Simulation summary

Calculations on Na₂RbPS₄ (space group I-42m) with RPA@r²SCAN yield a ΔH_f of -1.19 eV/atom.

With LDA, we obtain for B11 TiAg (space group P4/nmm) a ΔH_f of -0.09 eV/atom. In experiments on TiAg (P4/nmm), the formation enthalpy is -3.199 kJ/mol (powder, direct synthesis calorimetry).